DFT results

Zr$_{2}$Pt$_{2}$Se$_{5}$Te$_{3}$ (No. 156), (0001) plane strained biaxially by +1.2%
functional: HSE06+D3(BJ)
electronic density of states near the Fermi level (within about 0.4 eV): 0.212 states/eV per atom

Sn5ZnSe5Te (Pmm2)
functional: GGA-PBEsol
electronic density of states near the Fermi level (within about 0.4 eV): 0.163 states/eV per atom

manganese iridium oxide MnIr$_{3}$O$_{8}$ (No. 166), +2% axial strain in the [11$\bar{2}$0] direction
functional: MS-B86bl
electronic density of states near the Fermi level (within about 0.4 eV): 0.648 states/eV per atom
spin polarisation in the vicinity of the Fermi level: 4.56 %
largest on-site spin moment: 3.054 μ_B

Ruddlesden–Popper Sr$_{3}$V$_{2}$O$_{7}$, +3.6% axial strain in the [100] direction
functional: r2SCAN meta-GGA
electronic density of states near the Fermi level (within about 0.4 eV): 0.290 states/eV per atom
spin polarisation in the vicinity of the Fermi level: 96.08 %
largest on-site spin moment: 1.016 μ_B
E$_{strain}$: 9.684 meV per atom
axial stress under uniaxial loading (tensile positive): 6.449 GPa

palladium germanide Pd$_{5}$Ge (No. 67)
functional: LAK
electronic density of states near the Fermi level (within about 0.4 eV): 0.721 states/eV per atom

lithium titanium tantalum oxide Li$_{2}$Ti$_{3}$TaO$_{8}$ (No. 212)
functional: r2SCAN meta-GGA
electronic density of states near the Fermi level (within about 0.4 eV): 0.440 states/eV per atom
Hill shear modulus: 63.19 GPa
VRH Young's modulus: 163.9 GPa
C$_{11}$: 198.8 GPa
C$_{12}$: 102.4 GPa
C$_{44}$: 75.74 GPa

tin selenide Sn$_{3}$Se$_{4}$ (No. 55)
functional: GGA-PBEsol
electronic density of states near the Fermi level (within about 0.4 eV): 0.160 states/eV per atom

vanadium nickel ruthenium silicide V$_{2}$NiRu$_{7}$Si$_{6}$ (No. 42), (001) in-plane biaxial strain of -2.25%, no out-of-plane cell relaxation
functional: OFR2
electronic density of states near the Fermi level (within about 0.4 eV): 0.510 states/eV per atom

silver chromium oxide Ag$_{2}$CrO$_{2}$ (No. 164), FM configuration
functional: DFT-LDA
electronic density of states near the Fermi level (within about 0.4 eV): 0.433 states/eV per atom
spin polarisation in the vicinity of the Fermi level: 85.45 %
largest on-site spin moment: 2.146 μ_B

cobalt zinc boride Co$_{3}$Zn$_{2}$B$_{2}$ (No. 65), AFM, alternating (001) planes
functional: HISS
remark: doubtful: the cell isn't fully relaxed
electronic density of states near the Fermi level (within about 0.4 eV): 0.185 states/eV per atom
largest on-site spin moment: 1.903 μ_B
energy relative to the ferromagnetically initialized state: 94.92 meV per Co atom

scandium niobium oxide ScNb$_{2}$O$_{6}$ (No. 4), +2% axial strain along [100] at fixed cross-section
functional: GGA-PBEsol
electronic density of states near the Fermi level (within about 0.4 eV): 0.406 states/eV per atom
E$_{strain}$: 3.913 meV per atom
axial stress under uniaxial loading (tensile positive): 5.813 GPa

tin telluride SnTe$_{2}$ (No. 205), cubic FeS2 (pyrite) type input geometry
functional: TPSS
remark: doubtful
electronic density of states near the Fermi level (within about 0.4 eV): 0.542 states/eV per atom

V$_{2}$Mo$_{2}$Se$_{3}$Te$_{5}$ (No. 8), at a pressure of 8 GPa
functional: DFT-LDA
electronic density of states near the Fermi level (within about 0.4 eV): 0.601 states/eV per atom

cerium telluride Ce$_{3}$Te$_{4}$ (No. 220)
functional: GGA-PBEsol
electronic density of states near the Fermi level (within about 0.4 eV): 3.312 states/eV per atom
spin polarisation in the vicinity of the Fermi level: 80.73 %
largest on-site spin moment: 1.096 μ_B
observed: ordered moment 0.66 μB (for Ce, 1.5 K, neutron powder diffraction)

niobium molybdenum carbide NbMoC$_{2}$ (No. 174)
functional: HSE06 hybrid DFT
remark: doubtful: the average over energy may be far from the value at the Fermi level itself, and can even change the other way
electronic density of states near the Fermi level (within about 0.4 eV): 0.463 states/eV per atom

C14 TiCr2 (P63/mmc), -3% biaxial strain in the (0001) plane, other dimensions held
functional: MS1
electronic density of states near the Fermi level (within about 0.4 eV): 0.701 states/eV per atom
E$_{strain}$: 39.52 meV per atom
mean biaxial stress (tension positive): -16.61 GPa

PbSi$_{5}$C$_{3}$Ge$_{3}$ (No. 156)
functional: GGA-PBEsol
electronic density of states near the Fermi level (within about 0.4 eV): 0.280 states/eV per atom

Zr-Mn-Cu compound Zr$_{2}$MnCu (No. 139)
functional: r2SCAN meta-GGA
electronic density of states near the Fermi level (within about 0.4 eV): 0.738 states/eV per atom
total energy minus that of the P4/mmm configuration in which 33% of pairs are unlike: 31.11 meV per atom

NiAg8In5 (Amm2)
functional: OFR2
electronic density of states near the Fermi level (within about 0.4 eV): 0.346 states/eV per atom

tantalum molybdenum nitride TaMoN$_{2}$ (No. 25), Pmm2-type order, 17% pairs of dissimilar atoms
functional: HISS
electronic density of states near the Fermi level (within about 0.4 eV): 0.281 states/eV per atom

hafnium titanium selenide Hf$_{3}$TiSe$_{8}$ (No. 166)
functional: DFT-LDA
electronic density of states near the Fermi level (within about 0.4 eV): 0.203 states/eV per atom

yttrium manganese carbide YMnC$_{2}$ (No. 63), ↑↓↑↓ spin order
functional: HSE06 hybrid DFT
electronic density of states near the Fermi level (within about 0.4 eV): 0.193 states/eV per atom
largest on-site spin moment: 2.242 μ_B

CaCu$_{4}$SbAs (No. 65), at a pressure of 6 GPa
functional: GGA-PBEsol
electronic density of states near the Fermi level (within about 0.4 eV): 0.236 states/eV per atom

Mg-Hf-Rh compound Mg$_{3}$HfRh$_{8}$ (No. 156)
functional: r2SCAN+rVV10+SOC
electronic density of states near the Fermi level (within about 0.4 eV): 0.671 states/eV per atom